Computed values

Q: What does PBEsol give for GaMg₂La₃ [P3̄m1] (remark: without LO-TO splitting)?
A: The highest phonon wavenumber at q = 0 (without LO–TO splitting) is 214 cm-1.

Task: estimate the r2SCAN result for MgLaPd2Si [I-4m2] (on the lattice of MgLaPd2Ga).
Answer: average nearest-neighbor distance 2.721 angstrom and average nearest-neighbor distance at the 8-coordinate Si site 2.755 angstrom

Q: What does r2SCAN give for CuPdRbCsCl₆ [I4̄m2]?
A: The ΔHf is -1.4 eV atom⁻¹.

Q: What does PET-OMat-S (machine-learned potential) give for PbGa₂PdCa [I4mm] (remark: without LO-TO splitting)?
A: The highest phonon wavenumber at q = 0 (without LO–TO splitting) is 174 cm-1.

Q: What does HSE06 give for PtAgCaGe₂ [I4̄m2]?
A: The theoretical band gap Eg is 0.0 eV.

Task: estimate the HSE06 result for Al₄PtNi₃ [Pmmm].
Answer: minimum optical phonon frequency ω_min at the Γ point (imaginary modes negative) 49.60 cm-1

Q: What does HSE06 give for NiYC₂ [Amm2]?
A: The volume per atom is 12 Å³/atom.

Task: estimate the r2SCAN result for Mg3Hg2Se5 [I-4m2].
Answer: minimum optical phonon frequency ω_min at the Γ point (imaginary modes negative) 16.34 cm-1

Task: estimate the HSE06 result for CdGeP₂ chalcopyrite (-2% biaxial strain in the (110) plane).
Answer: a 5.748 angstrom, lattice parameter c 10.62 angstrom, ρ_calc 4.678 g/cm^3, average nearest-neighbor distance 2.366 angstrom, shortest bond length from Ge to its first coordination sphere 2.311 angstrom and longest Ge bond length in the first coordination shell 2.325 angstrom
Experiment gives unstrained CdGeP2 (I-42d) a = 5.741, c = 10.775 Å. Experiment gives unstrained CdGeP2 (chalcopyrite, I-42d) a density of 4.48 g/cm³.

Task: estimate the r2SCAN result for Na₂CsSbSe₃S [Cm].
Answer: ΔHf -1.0 eV atom⁻¹

Task: estimate the LDA result for WPtSrO₆ [P312].
Answer: effective mass of electrons 2.46 m_0

Task: estimate the r2SCAN result for Ta3VWCr [Imm2].
Answer: volume per atom 16 Å³/atom